Calculated properties

## AuPbSb in No. 216
rSCAN results
average volume per atom: 27.6 Å^3/atom

## Nb4W2Mo3 in P-3m1
PBEsol results
average volume per atom: 16.3 Å^3/atom

## CaRuAs in No. 187
r²SCAN results
average volume per atom: 21.3 Å^3/atom

## LiLaNI in No. 160
PBEsol results
average volume per atom: 23.0 Å^3/atom

## KInS in P21/m
LDA results
remark: doubtful: it relaxed to a cell whose proportions differ from the given one's by over 8%
average volume per atom: 26.9 Å^3/atom

## NiAs-type RhBi in P63/mmc
HISS results
average volume per atom: 20.4 Å^3/atom
lab value: volume = 20.55 Å³/atom (diffraction)

## Ti4AlC2As in No. 187
PBEsol results
average volume per atom: 13.3 Å^3/atom

## SrAgIrGe2 in No. 119
PBEsol results
average volume per atom: 19.7 Å^3/atom

## CsRbTe2 in Pmc21, +2% biaxial strain in the (001) plane
r²SCAN results
average volume per atom: 44.5 Å^3/atom

## In4GaPAs4 in No. 44, -1.6% [010] uniaxial strain
PBEsol results
average volume per atom: 26.3 Å^3/atom

## cubic CaNbO3
MACE-MPA-0 (machine-learned potential) results
average volume per atom: 13.2 Å^3/atom

## CaPdGa2Pb in No. 107
HSE03 results
average volume per atom: 22.2 Å^3/atom